Simulation summary

At the OFR2 level, monoclinic manganese phosphorus trisulfide (MnPS3) (C2/m) shows an atomic volume of 20.6 Å^3/atom.
According to r²SCAN+rVV10, corrected for spin-orbit coupling, hexagonal Cs2W3O9(TeO3) (P63) has a formation energy per atom of -2.22 eV atom⁻¹.
At the r²SCAN+D3 level, orthorhombic barium manganese fluoride (BaMnF4) (Cmc21) shows a cell parameter a of 4.245 Å, a unit-cell parameter b of 14.967 Å and a lattice parameter c of 5.918 Å. In experiments on it, a = 4.237, b = 15.17, c = 6.021 Å (296 K, diffraction, on the paper's own axes).
According to r²SCAN+D4, under hydrostatic pressure, 2H-SnS2 (P-3m1) has a bulk elastic modulus of 23 GPa. In experiments on SnS2 (P-3m1), the bulk modulus is 27.9 GPa.
At the HSEsol level, orthorhombic ZnSiN2 (Pna21) shows a cell parameter a of 5.208 Å, a unit-cell parameter b of 6.217 Å and a lattice parameter c of 4.989 Å. Experiment gives ZnSiN2 (Pna21) a = 5.246, b = 6.28, c = 5.022 Å (powder XRD, on the paper's own axes).
At the MS2 level, hexagonal PtPb shows an atomic volume of 21.7 Å^3/atom. Measurements on PtPb (P63/mmc) find a volume of 21.49 Å³/atom (diffraction).
According to CAM-B3LYP, sillenite bismuth silicon oxide (r2SCAN-optimized structure) has a theoretical direct band gap of 6.79 eV.
According to vdW-DF2, tetragonal Zr2Ag (I4/mmm) has a cell parameter a of 3.320 Å and a lattice parameter c of 12.481 Å. When it is measured, a = 3.246, c = 12.004 Å (MoSi2 type).